First-principles data

PBE0@PBE gives Bi incorporated on the Sb sublattice (BiSb) in LiCaSb [P4/nmm] (under +1% of biaxial strain in the (001) plane (on the ordered crystal's own axes), 1 in 8) a computed max. energy gap near EF of 2.125 eV and a computed HOMO-LUMO energy gap ΔEHL of 2.125 eV.
optB86b-vdW gives a neutral native Na interstitial (Na(i)) in Na3AlP2 [C2/c] (24-atom cell) a computed max. energy gap near EF of 1.342 eV and a computed HOMO-LUMO energy gap ΔEHL of 0.000 eV.
HSE gives Bi3SbSTe5 [P1] a computed max. energy gap near EF of 0.678 eV and a computed HOMO-LUMO energy gap ΔEHL of 0.678 eV.
HSEsol gives a neutral vacant Sb site (VSb) (site 5 of 6) in Sb2STe2 [P3m1] (45-atom cell) a computed max. energy gap near EF of 0.318 eV and a computed HOMO-LUMO energy gap ΔEHL of 0.000 eV.
GGA-PBEsol gives GaAlS3 [R-3] a computed max. energy gap near EF of 1.636 eV and a computed HOMO-LUMO energy gap ΔEHL of 1.636 eV.
When AlN (F-43m) is measured, the band gap is 5.34 eV (zincblende). PBE0 gives 3C-AlN a computed max. energy gap near EF of 5.262 eV and a computed HOMO-LUMO energy gap ΔEHL of 5.262 eV.
HSE gives InGa2P2As [Cm] a computed max. energy gap near EF of 1.727 eV and a computed HOMO-LUMO energy gap ΔEHL of 1.727 eV.
Experimentally, Cd0.25Zn0.75S (alloy, P63mc) has a band gap of 3.2 eV (film, optical absorption). r²SCAN gives ordered Cd0.25Zn0.75S [P3m1] a computed max. energy gap near EF of 2.007 eV and a computed HOMO-LUMO energy gap ΔEHL of 2.007 eV.
optB88-vdW gives a neutral interstitial H atom (H(i)) in ordered Cd0.5Zn0.5Te [P3m1] (36-atom cell) a computed max. energy gap near EF of 0.601 eV and a computed HOMO-LUMO energy gap ΔEHL of 0.000 eV.
HSE06@PBE predicts that BaH2 [Fm-3m] has a computed max. energy gap near EF of 2.171 eV and a computed HOMO-LUMO energy gap ΔEHL of 2.171 eV.
In experiments on undoped InGaZnO4 (R-3m), the band gap is 3.5 eV (single crystal). HSE06@PBE gives Cd incorporated on the Zn sublattice (CdZn) in InGaZnO4 [R3m] (1 in 7) a computed max. energy gap near EF of 2.668 eV and a computed HOMO-LUMO energy gap ΔEHL of 2.668 eV.
HSEsol gives neutral I on the Br site (IBr) (next to 3 Sn) in Pb2SnBr2I4 [P3m1] (36-atom cell) a computed max. energy gap near EF of 2.625 eV and a computed HOMO-LUMO energy gap ΔEHL of 2.625 eV.
r²SCAN gives Sc incorporated on the Hf sublattice (ScHf) in HfSnS4 [P2/m] (under +1.5% of biaxial strain in the (100) plane ({0001} on the underlying hexagonal axes), 1 in 4) a computed max. energy gap near EF of 0.260 eV and a computed HOMO-LUMO energy gap ΔEHL of 0.000 eV.
In the lab, undoped ZnTe (F-43m) shows a band gap of 2.26 eV (298 K). GGA-PBE predicts that Cl substituting for Te in ZnTe [F-43m] (1 in 16) has a computed max. energy gap near EF of 0.960 eV and a computed HOMO-LUMO energy gap ΔEHL of 0.000 eV.
DFT-LDA gives S incorporated on the N sublattice (SN) (site 4 of 4) in Si2GeN4 [P21/m] (1 in 16) a computed max. energy gap near EF of 1.696 eV and a computed HOMO-LUMO energy gap ΔEHL of 0.000 eV.
As measured, Hf0.5Ti0.5O2 (orthorhombic, Pbcn) has an optical gap of 3.42 eV (nanostructure, nanocrystalline sputtered film, allowed indirect transition, optical transmission). HSE gives ordered Hf0.5Ti0.5O2 [Pmc21] a computed max. energy gap near EF of 4.327 eV and a computed HOMO-LUMO energy gap ΔEHL of 4.327 eV.